intermetallic MoPt (Pmma) by DFT (PBEsol) => formation energy from the elements -0.4 eV/atom
KBH4 (P42/nmc) by DFT (PBE) => mean atomic volume 13 Å³/atom; vs experiment: volume = 12.01 Å³/atom (diffraction)